Calculated properties

## WVS4 (P-6m2)
PBE+D3(BJ) results
a: 3.146 Å
cell length c: 11.85 Å

## Cd2HgSTe2 (Imm2), (010) surface, 6.7 Å film
HSE06@PBE results
electron affinity χ: 4.18 eV

## InGa2AlSb4 (Cm)
SevenNet-l3i5 (machine-learned potential) results
θD from elastic constants: 189.1 K

## Ga4AlAs5 (Cm), (010) surface, 4.1 Å film
HSE06@PBE results
calculated Eg^dir: 2.400 eV
measured: Al0.2Ga0.8As (alloy, F-43m): band gap = 1.7 eV (film, host layers of quantum well solar cell)

## Li2Au5 (C2/m)
revPBE+D3(BJ) results
N(E) within ~0.2 eV of EF: 0.278 states/eV per atom

## Cu3AlIn2O6 (C2/m)
MACE-MPA-0 (machine-learned potential) results
Hill-averaged shear modulus GH: 47.89 GPa
Young's modulus (Voigt–Reuss–Hill average): 128.1 GPa
highest Γ-point phonon frequency of the simulation cell: 634.7 1/cm
mixing energy relative to CuInO2 and CuAlO2 in the R-3m structure: 29.76 meV atom⁻¹

## InGaAl2P4 (Cm), (010) surface, 9.9 Å film
HSE06@PBE results
electron affinity χ: 4.14 eV

## Ga6P3Sb2As (Pm)
MACE-MPA-0 (machine-learned potential) results
longitudinal wave velocity of the polycrystalline aggregate: 4.717 km s⁻¹
transverse elastic wave velocity in the polycrystal: 2.635 km s⁻¹
θD from elastic constants: 302.6 K

## Ge4SnC3 (P3m1), neutral Sn vacancy, 32-atom supercell, referenced to the pure elements
SevenNet-0 (machine-learned potential) results
defect formation enthalpy ΔHf: 2.54 eV

## CdZnO2 (P3m1), (11-20) surface, 3.4 Å film
PBE+D4 results
valence band maximum below the vacuum level: 5.90 eV

## rutile TiO2 (P42/mnm)
DFT (PBE) results
calculated Eg^dir: 1.909 eV
measured: smallest direct gap = 3.2 eV (rutile)

## sphalerite ZnSe(1 1 0), 6.0-Å-thick slab
DFT (PBEsol) results
electron affinity χ: 3.73 eV
measured: electron affinity = 4.12 eV ((110) face, photoemission ionisation energy minus band gap)